Calculated properties

Q: What does GGA-PBE give for trigonal In₃AlSb₄ (P3m1, #156)?
A: The compression modulus is 40 GPa.

Task: estimate the GGA-PBE result for cubic MnSe₂ (Fd3̄m, #227).
Answer: compression modulus 33 GPa
Experimentally, MnSe2 (Pa-3) has a bulk modulus of 56.1 GPa (powder, synchrotron X-ray diffraction in a diamond-anvil cell).

Q: What does MACE-MPA-0 (machine-learned potential) give for cubic YPdZnAl (F4̄3m, #216)?
A: The compression modulus is 92 GPa.

Q: What does MACE-MPA-0+D3(BJ) (machine-learned potential) give for Al2SeS (P3m1)?
A: The compression modulus is 28 GPa.

Task: estimate the rev-vdW-DF2 result for rhombohedral ReSSe (R3m, #160).
Answer: compression modulus 50 GPa

Task: estimate the SevenNet-l3i5 (machine-learned potential) result for tetragonal Y₂TiAlO₆ (P4/mmm, #123).
Answer: compression modulus 204 GPa

Q: What does MACE-MPA-0 (machine-learned potential) give for rhombohedral KAsO₂ (R3̄m, #166)?
A: The compression modulus is 80 GPa.

Q: What does MACE-MPA-0 (machine-learned potential) give for Cu2AlGaO4 (P-3m1)?
A: The compression modulus is 151 GPa.

Q: What does MACE-MPA-0 (machine-learned potential) give for trigonal Cu₂ZnHfO₄ (P3̄m1, #164)?
A: The compression modulus is 142 GPa.

Task: estimate the PET-OMat-S+D3(BJ) (machine-learned potential) result for hexagonal ScN (P6₃mc, #186) (on the lattice of InN).
Answer: compression modulus 97 GPa
When ScN (Fm-3m) is measured, the bulk modulus is 221 GPa (powder, synchrotron XRD in a diamond anvil cell to 53.9 GPa).

Task: estimate the MACE-MPA-0+D3(BJ) (machine-learned potential) result for cubic AlN (Fm3̄m, #225) (at 10 GPa).
Answer: compression modulus 302 GPa
Experimentally, AlN (Fm-3m) at ambient pressure has a bulk modulus of 304 GPa (shock compression equation of state).

Q: What does GGA-PBE give for orthorhombic GaSc₃N₄ (Cmmm, #65)?
A: The compression modulus is 195 GPa.

Q: What does PET-OMat-S (machine-learned potential) give for rhombohedral Ag₄Te₃ (R3̄m, #166)?
A: The compression modulus is 57 GPa.

Q: What does GGA-PBE give for tetragonal Mg₄SnGe (P4/mmm, #123)?
A: The compression modulus is 46 GPa.

Q: What does SevenNet-l3i5 (machine-learned potential) give for trigonal Al₂YLuO₆ (P3m1, #156)?
A: The compression modulus is 83 GPa.

Task: estimate the PET-OMAD-S (machine-learned potential) result for orthorhombic CdHgZnTe₃ (Imm2, #44).
Answer: compression modulus 43 GPa

Task: estimate the GGA-PBEsol result for MoFe2Al (Fm-3m).
Answer: compression modulus 245 GPa

Q: What does PET-OMat-S (machine-learned potential) give for trigonal TiMoN₂ (P3m1, #156)?
A: The compression modulus is 214 GPa.

Task: estimate the SevenNet-l3i5 (machine-learned potential) result for BaTiSe3 (Amm2).
Answer: compression modulus 51 GPa

Task: estimate the PET-OMat-S (machine-learned potential) result for monoclinic FeZnB₈ (C2/m, #12).
Answer: compression modulus 183 GPa

Task: estimate the r²SCAN result for L12 ThRh₃.
Answer: compression modulus 183 GPa

Q: What does MACE-MPA-0+D3(BJ) (machine-learned potential) give for YLaAl2O6 (P-3m1)?
A: The compression modulus is 154 GPa.

Task: estimate the GGA-PBE result for tetragonal SnC₃ (P4̄m2, #115).
Answer: compression modulus 197 GPa

Task: estimate the r²SCAN+D3(BJ)-ATM result for trigonal Te.
Answer: compression modulus 21 GPa
As measured, Te (P3121) has a bulk modulus of 23 GPa (measurement temperature between 1 and 300 K).